Computed values

We ran PBEsol on W₂Hf₂SeTe₇ (space group P3m1) (remark: doubtful: it includes the strain energy of another functional's geometry) and found that its E_f is -0.4 eV/atom.

When MgTiO3 (space group Pm-3m) is calculated with PBEsol, the theoretical Eg (direct) is 2.234 eV. In the lab, MgTiO3 (R-3) shows a band gap of 3.7 eV (298 K).

We ran PBE on Ru₂Pd₂Si₃Ge (space group Pm) and found that its E_f is -0.5 eV/atom.

When molybdenum diphosphide (space group C2/m) (+3.38% shear strain between [010] and [001]) is calculated with optB88-vdW, the theoretical band gap is 0.0 eV. Experimentally, unstrained MoP2 (orthorhombic Cmc21) has a band gap of 0 eV (metallic, no gap).

We ran HSE06@PBE on ferroelectric lithium niobate (-2.4% biaxial strain in the (11-20) plane) and found that its theoretical band gap is 5.4 eV. Experimentally, unstrained LiNbO3 (R3c) has an optical gap of 3.85 eV (optical absorption).

When NiAg (space group R-3m) (+1% biaxial strain in the (11-20) plane) is calculated with r²SCAN (remark: doubtful: it includes the strain energy of another functional's geometry), the strain energy Es is 6.605 meV/atom.

When Ti3VO8 (space group C2/m) is calculated with PW91+U, the largest atomic spin magnetic moment is 0.969 Bohr magnetons.

When a sheet of SnPt2S6 is calculated with HSE06, the theoretical band gap is 2.4 eV.